At the GW (G0W0 from PBE) level, AlAs (under 4 GPa) shows a theoretical E_gap of 2.0 eV. When AlAs (zincblende, F-43m) at ambient pressure is measured, the band gap is 2.15 eV (300 K, indirect).
According to HSE, rock-salt KCl in Fm-3m has a theoretical E_gap of 6.5 eV. In experiments on it, the band gap is 8.4 eV (direct).
At the WC level, wurtzite BP in P63mc (-3.6% isotropic strain within the (11-20) plane) shows an E_strained − E_unstrained of 47.04 meV per atom and a ⟨σ∥⟩ (tension positive) of -18.50 GPa.
At the optB86b-vdW level, 4H-Au in P63/mmc shows an average volume per atom of 18 Å³ per atom. As measured, Au (Fm-3m) has a volume of 16.88 Å³/atom (293 K, diffraction).